DFT results

crystal; space group; case; method; result; measured
Nb3Ti; P4/mmm; -; DFT (r2SCAN); "elastic constant C44 -1.10 GPa; direction-averaged ωp 6.937 eV; in-plane Drude plasma frequency 7.242 eV; ħω_p,c 6.282 eV; direction-averaged ρλ 4.871 10⁻¹⁶ Ω m²; ρ0λ within the basal plane 4.468 10⁻¹⁶ Ω m²"; -
NbTaSi; P3m1; -; MACE-MPA-0 (machine-learned potential); "elastic constant C44 44.00 GPa; Poisson's ratio (Hill) 0.416; longitudinal sound speed in the polycrystalline material 4.369 km s⁻¹; transverse acoustic velocity vT in polycrystalline form 1.659 km s⁻¹; Debye temperature from elastic constants 217.0 K"; -
lonsdaleite germanium; -; relaxed from the hexagonal diamond structure; DFT (PBEsol); "elastic constant C44 38.06 GPa; Poisson's ratio (Hill) 0.217; empirically predicted hardness HV 6.995 GPa; longitudinal sound speed in the polycrystalline material 4.919 km s⁻¹; transverse acoustic velocity vT in polycrystalline form 2.957 km s⁻¹; Debye temperature from elastic constants 343.6 K"; "Ge (Fd-3m): Poisson's ratio 0.278 (close to -s12/s11, cube-axis value), longitudinal speed of sound 5.18 km/s (293 K), transverse speed of sound 3.18 km/s (298 K, quasi-isotropic); Ge (diamond, Fd-3m): Knoop hardness 780 kgf/mm² (300 K); Ge (phase not stated): Debye temperature 374 K (listed as high-temperature value)"
Sn2Ni3Te2; R-3m; -; PET-MAD-S 1.6 (machine-learned potential); "elastic constant C44 42.15 GPa; Poisson's ratio (Hill) 0.334; longitudinal sound speed in the polycrystalline material 3.544 km s⁻¹; transverse acoustic velocity vT in polycrystalline form 1.769 km s⁻¹; Debye temperature from elastic constants 220.0 K"; -
Al3P2As; I-4m2; -; PET-MAD-S 1.6 (machine-learned potential); "elastic constant C44 58.96 GPa; Poisson's ratio (Hill) 0.249; empirically predicted hardness HV 6.797 GPa; longitudinal sound speed in the polycrystalline material 6.902 km s⁻¹; transverse acoustic velocity vT in polycrystalline form 3.988 km s⁻¹; Debye temperature from elastic constants 475.5 K"; -
rock-salt TaC; Fm-3m; at 2.5 GPa; DFT (PBEsol); "elastic constant C44 184.9 GPa; Poisson's ratio (Hill) 0.230; longitudinal sound speed in the polycrystalline material 6.744 km s⁻¹; transverse acoustic velocity vT in polycrystalline form 3.993 km s⁻¹; Debye temperature from elastic constants 594.7 K"; "TaC (B1, Fm-3m) at ambient pressure: C44 190 GPa (single crystal, neutron data); TaC (Fm-3m) at ambient pressure: Poisson's ratio 0.24 (experiment of Brown et al. 1966), Debye temperature 616 K (calorimetric, per gram-atom of alloy, low-temperature heat capacity)"
GaIn2P3; I-4m2; -; PET-OMAD-S (machine-learned potential); "elastic constant C44 44.74 GPa; Poisson's ratio (Hill) 0.287; empirically predicted hardness HV 5.165 GPa; longitudinal sound speed in the polycrystalline material 4.988 km s⁻¹; transverse acoustic velocity vT in polycrystalline form 2.725 km s⁻¹; Debye temperature from elastic constants 315.6 K"; -
Li2MgO2; P-3m1; -; MACE-MPA-0+D3(BJ) (machine-learned potential); "elastic constant C44 97.28 GPa; Poisson's ratio (Hill) 0.208; longitudinal sound speed in the polycrystalline material 9.131 km s⁻¹; transverse acoustic velocity vT in polycrystalline form 5.543 km s⁻¹; Debye temperature from elastic constants 892.5 K"; -
hexagonal cadmium(II) sulfide; -; -; PET-OMAD-S (machine-learned potential); "elastic constant C44 14.49 GPa; Poisson's ratio (Hill) 0.374; longitudinal sound speed in the polycrystalline material 4.121 km s⁻¹; transverse acoustic velocity vT in polycrystalline form 1.851 km s⁻¹; Debye temperature from elastic constants 213.2 K"; C44 15.3 GPa (greenockite, single crystal, 298 K, constant electric field), Poisson's ratio 0.38 (hexagonal, polycrystal, 293 K), longitudinal speed of sound 4.5 km/s (single crystal, 300 K, piezoelectrically active mode), transverse speed of sound 1800 m/s (hexagonal, class 6mm, piezoelectrically stiffened shear mode v4D), Debye temperature 219 K
LuPd2Sn; Fm-3m; -; DFT (PBEsol); "elastic constant C44 48.66 GPa; Poisson's ratio (Hill) 0.389; longitudinal sound speed in the polycrystalline material 3.891 km s⁻¹; transverse acoustic velocity vT in polycrystalline form 1.659 km s⁻¹; Debye temperature from elastic constants 212.4 K"; Debye temperature 246 K (cubic L21 Heusler, ceramic, calorimetric, relaxation calorimetry)
delafossite copper(I) aluminate; R-3m; -; DFT (PBEsol); "elastic constant C44 38.44 GPa; largest normal-mode wavenumber at the simulation cell's Brillouin-zone center 753.6 cm-1; Poisson's ratio (Hill) 0.303; longitudinal sound speed in the polycrystalline material 7.554 km s⁻¹; transverse acoustic velocity vT in polycrystalline form 4.015 km s⁻¹; Debye temperature from elastic constants 621.5 K"; -
ZnLa; Pm-3m; P = 2 GPa; DFT (PBEsol); "elastic constant C44 43.34 GPa; Poisson's ratio (Hill) 0.302; longitudinal sound speed in the polycrystalline material 3.744 km s⁻¹; transverse acoustic velocity vT in polycrystalline form 1.995 km s⁻¹; Debye temperature from elastic constants 229.4 K"; -
Sn2NiCo; P4/mmm; -; PET-OMat-S (machine-learned potential); "elastic constant C44 6.18 GPa; Poisson's ratio (Hill) 0.463; longitudinal sound speed in the polycrystalline material 3.536 km s⁻¹; transverse acoustic velocity vT in polycrystalline form 0.933 km s⁻¹; Debye temperature from elastic constants 125.9 K"; -
beta-silicon carbide; -; -; DFT (PBEsol); "elastic constant C44 244.9 GPa; Poisson's ratio (Hill) 0.169; empirically predicted hardness HV 28.37 GPa; longitudinal sound speed in the polycrystalline material 12.10 km s⁻¹; transverse acoustic velocity vT in polycrystalline form 7.637 km s⁻¹; Debye temperature from elastic constants 1149 K"; "C44 256 GPa (β, single crystal, 298 K), Poisson's ratio 0.14 (3C (β)), microindentation hardness 25.5 GPa (β), longitudinal speed of sound 11.2 km/s (cubic), Debye temperature 1200 K (3C, 300 K); SiC (phase not stated): transverse speed of sound 7.43 km/s (ultrasonic)"
MgPbSeTe; R3m; -; PET-OMAD-S (machine-learned potential); "elastic constant C44 30.49 GPa; Poisson's ratio (Hill) 0.280; longitudinal sound speed in the polycrystalline material 3.479 km s⁻¹; transverse acoustic velocity vT in polycrystalline form 1.922 km s⁻¹; Debye temperature from elastic constants 212.9 K"; -
lanthanum monoselenide; Fm-3m; with the lattice vectors of LaS; DFT (PBEsol); "elastic constant C44 11.63 GPa; direction-averaged ωp 6.001 eV; direction-averaged ρλ 10.97 10⁻¹⁶ Ω m²; Poisson's ratio (Hill) 0.351"; -